Calculations on ordered ZnS$_{0.75}$Te$_{0.25}$ in P3m1 with MACE-MPA-0 (machine-learned potential) yield a bulk modulus of 57 GPa.
Calculations on MgLiBi in F-43m with PBEsol+SOC yield a bulk modulus of 34 GPa.
Calculations on Pt in Fm-3m with r2SCAN yield a bulk modulus of 273 GPa. In the lab, it shows a bulk modulus of 278.3 GPa (298 K, isothermal).
Calculations on sulfur in P3$_{1}$21 with PET-OMAD-S+D3(BJ) (machine-learned potential) (remark: doubtful: it relaxed to a cell whose proportions differ from the given one's by over 8%) yield a bulk modulus of 28 GPa. When S (orthorhombic, Fddd) is measured, the bulk modulus is 7.7 GPa.
With PBE, we obtain for ordered In$_{0.5}$Ga$_{0.25}$Al$_{0.25}$Sb in P$\bar{4}$2m a bulk modulus of 42 GPa.
With MACE-MPA-0 (machine-learned potential), we obtain for Sc$_{3}$YIn$_{2}$Ga$_{3}$P$_{9}$ in P31m a bulk modulus of 90 GPa.
Calculations on marshite (copper(I) iodide) with PBEsol+D3(BJ) (remark: doubtful) yield a bulk modulus of 74 GPa. In experiments on it, the bulk modulus is 35.5 GPa.
Calculations on cubic calcium titanate with PBEsol yield a bulk modulus of 189 GPa. When CaTiO3 (orthorhombic perovskite, Pnma) is measured, the bulk modulus is 170.9 GPa (single crystal, single-crystal XRD equation of state).